Simulation summary

[r2SCAN meta-GGA] cubic HfMg6S8 (space group Fm-3m, no. 225): theoretical density = 3.42 g/cm³, E_hull (compound itself excluded from the hull) = 11 meV/atom, cohesion energy = 4.37 eV/atom
[the study of a molecule's splitting in DFT (r2SCAN, on a path from the gas that only a learned potential relaxed)] rhombohedral Cu6Rh (space group R-3m, no. 166), (11-20) facet (remark: on (11−20)): dissociative adsorption barrier of gas-phase H2 (r2SCAN) = 0 eV
[r2SCAN meta-GGA] trigonal neodymium (space group P-3m1, no. 164), spin-restricted: average volume per atom = 36.1 Å^3/atom [expt.: Nd (P63/mmc): volume 34.18 Å³/atom (diffraction)]
[r2SCAN meta-GGA] Ti2Ge3Si (space group C2221), interstitial Ar: total magnetic moment of the cell with one extra Ar atom relative to the pristine cell = 0.00 μ_B
[HSE06 hybrid DFT] Na2S2O7 (space group P-1): computed Eg (direct) = 7.50 eV
[r2SCAN meta-GGA] tetragonal Ga2SSn (space group I-42d, no. 122): computed energy gap = 0.49 eV
[r2SCAN meta-GGA] γ-C2S, (121) facet: specific surface energy = 1.19 J m⁻²
[r2SCAN+rVV10] B3 calcium selenide: ΔHf = -1.99 eV/atom [expt.: CaSe (Fm-3m): formation enthalpy -368.2 kJ/mol (single crystal, 298 K)]